## Pb$_4$Se$_5$TeZn$_2$ [P-3m1, No. 164], same cell size and shape as Pb$_4$Cd$_2$Se$_5$Te
HSE12 results
calculated smallest direct gap: 0.930 eV

## Nb3W5 [Im-3m]
PBEsol results
volume: 16.3 Å³ per atom

## FIrS [P3m1, No. 156]
r²SCAN+rVV10 results
lowest optical phonon at the zone centre (negative if imaginary): 249.4 cm⁻¹

## TaSe2H [R3m]
PBEsol on HSE06 bands+SOC results
remark: doubtful
hole mobility at 300 K (mean over directions): 131.7 cm²/(V s)
hole mobility at 300 K (in the basal plane): 155.3 cm²/(V s)
hole mobility at 300 K (along c): 84.46 cm²/(V s)

## CaCuPdZn [R3m, No. 160]
r²SCAN+SOC results
formation energy: -0.41 eV per atom

## CuMgNiTi [F-43m, No. 216]
r2SCAN results
phonon-limited resistivity at 300 K: 26.8 μΩ cm

## CoNiCu2 [I-4m2]
MACE-MPA-0 (machine-learned potential) results
volume: 11.4 Å³ per atom

## magnesium orthosilicate [P-3m1, No. 164], uniaxially strained by +2.4% along [1-100]
r²SCAN+D3(BJ) results
volume: 10.4 Å³ per atom
observed: unstrained Mg2SiO4 (Pnma): volume 10.34 Å³/atom (diffraction)

## Ag$_3$FO$_4$S [P-43m, No. 215]
PET-MAD-S 1.6 (machine-learned potential) results
lowest optical phonon at the zone centre (negative if imaginary): 27.46 cm⁻¹

## Au$_3$CuIn$_8$ [Pm-3m, No. 221]
PET-OMAD-S (machine-learned potential) results
shear modulus (Hill average): 19.12 GPa
Young's modulus (Hill average): 52.42 GPa
highest zone-centre vibration of the computed cell: 159.4 cm⁻¹
energy of mixing from AuIn2 and CuIn2 in the Fm-3m structure: 3.130 meV/atom
Poisson's ratio (Hill average): 0.371
longitudinal speed of sound in a polycrystal: 3.106 km/s

## Ni$_2$Si$_2$Ta [I4/mmm, No. 139], same cell size and shape as HfNi$_2$Si$_2$
AM05 results
density of states within about 0.2 eV of the Fermi level: 0.450 states/eV per atom

## PbS$_4$TeZn$_4$ [R3m, No. 160]
B1WC results
calculated smallest direct gap: 1.577 eV